Calculations on Tl2Cd3Se4 (C222, No. 21) with HSEsol yield a computed band gap of 1.9 eV. With DFT-PBE, we obtain for NdRhAl4Si2 (P4/mmm, No. 123) (remark: 4f levels left out) a computed band gap of 0.0 eV. With DFT (r2SCAN), we obtain for LaMn6GeO12 (P-1, No. 2) a computed band gap of 0.1 eV. Calculations on In2SnS4 (Fd-3m) with hybrid DFT (HSE06) yield a computed band gap of 0.6 eV. Calculations on Ca2Tb3Si3 (P63/mcm, No. 193) with DFT (r2SCAN) (remark: 4f levels left out) yield a computed band gap of 0.0 eV. Experiment gives BiCuOTe (P4/nmm) a band gap of 0.4 eV (approximate value). Calculations on BiCuOTe (P4/nmm) with hybrid DFT (HSE06) yield a computed band gap of 0.4 eV. In the lab, LiCuS (phase not stated) shows an optical gap of 2.0 eV (assuming indirect transition, sputtered film, optical transmission and reflection). With HSEsol, we obtain for LiCuS (Ibam, No. 72) a computed band gap of 2.5 eV. Calculations on Li4HfO4 (Cmcm, No. 63) with hybrid DFT (HSE06) yield a computed band gap of 6.0 eV. With r²SCAN+U, we obtain for LiMn3CrO8 (R3m, No. 160) a computed band gap of 1.3 eV. Calculations on Mn6Sn2B (P-3m1, No. 164) with hybrid DFT (HSE06) yield a computed band gap of 0.0 eV. With DFT (r2SCAN), we obtain for CsSH (Pmc21) a computed band gap of 3.9 eV. With DFT (r2SCAN), we obtain for stannite Cu2CoGeS4 a computed band gap of 0.7 eV. Calculations on ScPtAl (P-6m2, No. 187) with DFT (r2SCAN) yield a computed band gap of 0.0 eV. Calculations on CaMnGa2Ge (P4/nmm) with DFT (r2SCAN) yield a computed band gap of 0.0 eV. With DFT (r2SCAN), we obtain for BaPtO3 (P63/mmc, No. 194) a computed band gap of 2.2 eV. With DFT-PBEsol, we obtain for Ac2CoScO6 (Fm-3m, No. 225) a computed band gap of 1.3 eV. Calculations on PbAu2O4 (I41/a) with hybrid DFT (HSE06) yield a computed band gap of 1.6 eV. With hybrid DFT (HSE06), we obtain for Cs2NiAs2 (C2/m, No. 12) a computed band gap of 1.8 eV. Calculations on elpasolite Rb2NaYF6 (Fm-3m, No. 225) with hybrid DFT (HSE06) yield a computed band gap of 8.7 eV. With hybrid DFT (HSE06), we obtain for MgZn2P2 (P-3m1) a computed band gap of 1.2 eV. With DFT (r2SCAN), we obtain for ThCoAl (Pnma, No. 62) (spin-paired calculation) a computed band gap of 0.0 eV. With DFT (r2SCAN), we obtain for BaNiSiP2 (I-4m2, No. 119) a computed band gap of 0.0 eV. Calculations on CoFeF6 (P4/mmm, No. 123) with r²SCAN+U yield a computed band gap of 2.3 eV. With hybrid DFT (HSE06), we obtain for Rb2Zn2W3O12 (R3) a computed band gap of 5.8 eV. With hybrid DFT (HSE06), we obtain for Cs2CuTaS4 (Fddd, No. 70) a computed band gap of 3.4 eV. With hybrid DFT (HSE06), we obtain for Cs4AuSbCl10 (Cmmm) a computed band gap of 0.5 eV. With r²SCAN+rVV10, we obtain for Tl2WO4 (P-3m1, No. 164) a computed band gap of 3.4 eV. With DFT (r2SCAN), we obtain for MgIn2SnSb4 (I-4, No. 82) a computed band gap of 0.2 eV. Calculations on Cs2NiO2 (I4/mmm, No. 139) with DFT-PBE yield a computed band gap of 1.5 eV. Calculations on ZrVW (Amm2) with DFT-PBE yield a computed band gap of 0.0 eV. In the lab, LaCuGa3 (I4mm) shows a band gap of 0 eV (a metal, no gap). Calculations on LaCuGa3 (I4mm, No. 107) with DFT-PBE yield a computed band gap of 0.0 eV. Calculations on Ag2PbO2 (C2/c, No. 15) with hybrid DFT (HSE06) yield a computed band gap of 2.2 eV.